DFT results

PET-MAD-S 1.6 (machine-learned potential) gives Pt2GeSi (Pmc21) a volume of 16 Å^3/atom.

In experiments on CdTe (F-43m), the volume is 34.01 Å³/atom (diffraction). vdW-DF-cx gives zinc-blende CdTe (F-43m) a volume of 35 Å^3/atom.

PBE+D3(BJ) predicts that ZrSeTe (P3m1) has a volume of 27 Å^3/atom.

DFT (PBEsol) gives Tl4Se3S (Fmm2) a volume of 27 Å^3/atom.

DFT (PBEsol) predicts that SrGa2Al2 (C2/m) has a volume of 21 Å^3/atom.

PET-OMAD-S (machine-learned potential) predicts that PtCuSn2 (P-3m1) has a volume of 19 Å^3/atom.

DFT (PBE) gives Ir5CoAl6 (Cmmm) a volume of 13 Å^3/atom.

As measured, Mo (Im-3m) has a volume of 15.58 Å³/atom (diffraction). DFT-LDA gives body-centered cubic Mo a volume of 15 Å^3/atom.

In experiments on MgS (Fm-3m), the volume is 17.61 Å³/atom (diffraction). LAK gives B4 MgS a volume of 23 Å^3/atom.

MACE-MPA-0 (machine-learned potential) predicts that InGaAl2O6 (Cm) has a volume of 11 Å^3/atom.

DFT (r2SCAN) gives LiAgTaNbO6 (R3) a volume of 12 Å^3/atom.

In the lab, LiC (Immm) shows a volume of 11.99 Å³/atom (diffraction). DFT (r2SCAN) predicts that LiC (Immm) has a volume of 12 Å^3/atom.